Computed values

Q: What does rVV10 give for C4H4Br2HgN2 (C2/c, #15)?
A: The conduction-band effective mass is 0.56 mₑ.

Task: estimate the LDA result for TlSbF6 (R-3, #148).
Answer: formation energy per atom -2.36 eV/atom

Q: What does mBEEF give for MgNa2SiSe4 (I-42m, #121)?
A: The computed direct band gap is 2.686 eV.

Task: estimate the r²SCAN result for W5RuNi2 (P-4m2).
Answer: electronic DOS in a window of about ±0.2 eV centered on the Fermi energy 0.791 states/eV per atom

Task: estimate the SCAN result for cubic CsPbCl3 (Pm-3m, #221) (-3% biaxial strain in the (001) plane).
Answer: volume per atom 34.2 Å³/atom
Experiment gives unstrained CsPbCl3 (Pm-3m) a volume of 35.22 Å³/atom (diffraction).

Task: estimate the GGA-PBEsol result for Ca5P8 (C2/m, #12) (+2% biaxial strain in the (001) plane).
Answer: conduction-band effective mass 0.49 mₑ

Q: What does PBEsol+SOC give for Pd3NiAu2 (P4/mmm, #123)?
A: The electronic DOS in a window of about ±0.2 eV centered on the Fermi energy is 0.951 states/eV per atom, the largest on-site spin moment is 0.830 μ_B and the highest atom-resolved orbital moment mL in absolute value is 0.098 μ_B.

Task: estimate the r2SCAN+rVV10 result for CdLa2MnO6 (R-3, #148).
Answer: conduction-band effective mass 1.46 mₑ

Q: What does Hartree-Fock give for β-MoSi2 (P6222) (-1.5% uniaxial strain along [11-20])?
A: The optical absorption threshold at 10 per micron is 6.429 eV, the reflectivity at 589 nm is 28.84 %, the refractive index at 589 nm is 3.320, the imaginary part of the refractive index at 589 nm is 0.000, the refractive index at 193 nm is 4.830 and the imaginary part of the refractive index at 193 nm is 0.148.
In experiments on unstrained MoSi2 (C11b, I4/mmm), the refractive index is 2.991 (single crystal, at 400 nm, along c, ellipsometry).

Task: estimate the GGA-PBEsol result for EuTaS4 (C2/c, #15).
Answer: net magnetic moment μ 1.02 Bohr magnetons per atom

Q: What does MACE-MPA-0 (machine-learned potential) give for Fe2Pt2Ni3 (Cmmm, #65) (remark: without LO-TO splitting)?
A: The top zone-centre optical mode is 276 cm^-1.

Q: What does HSE give for BeZnSe2 (Cm, #8) (+1.6% uniaxial strain along [010], other dimensions held)?
A: The computed energy gap is 3.45 eV.

Task: estimate the MEAM (force field) result for TiCo7 (Fm-3m, #225).
Answer: bulk modulus B 192 GPa

Task: estimate the HSE12s result for MnPdP (P-62m) (spins 120° order) (remark: doubtful: the result may owe much to the strain of another method's geometry).
Answer: energy relative to the solution from a ferromagnetic initial guess 96.83 meV per Mn atom

Q: What does SCAN+rVV10 give for C14H12F12I2N2 (P-1, #2) (at 2 GPa) (remark: doubtful)?
A: The harmonic mean of the directional hole effective masses is 4.038 mₑ.

Task: estimate the PET-MAD-S 1.6 (machine-learned potential) result for Tl2Te5 (C2/m, #12).
Answer: lowest zone-centre optic mode frequency (negative when imaginary) 22.48 cm^-1